Calculated properties

Y2PtAu3Ga4 (space group P-4m2) by r2SCAN -> rigidity modulus 26.0 GPa, elastic modulus (E) 72.6 GPa, Poisson coefficient 0.39, mass per unit volume 10.7 g/cm3, bulk modulus of elasticity 113 GPa, universal anisotropy index A^U 1.1
α-aluminium oxide hydroxide by r2SCAN -> rigidity modulus 121 GPa, elastic modulus (E) 289 GPa, Poisson coefficient 0.19, mass per unit volume 3.38 g/cm3, bulk modulus of elasticity 151 GPa, universal anisotropy index A^U 0.18; vs expt.: shear modulus = 117.2 GPa (by Brillouin spectroscopy, on a single crystal), density = 3400 kg/m³ (diaspore, α, 298 K), bulk modulus = 145.3 GPa (ultrasonics by Haussühl)
Ba4MgSb3O12 (space group Im-3m) by r2SCAN -> rigidity modulus 88.1 GPa, elastic modulus (E) 217 GPa, Poisson coefficient 0.23, mass per unit volume 6.65 g/cm3, bulk modulus of elasticity 136 GPa, universal anisotropy index A^U 0.05
Sr2Ag7Sn (space group P-4m2) by r2SCAN -> rigidity modulus 10.4 GPa, elastic modulus (E) 29.4 GPa, Poisson coefficient 0.41, mass per unit volume 7.34 g/cm3, bulk modulus of elasticity 53.9 GPa, universal anisotropy index A^U 1.2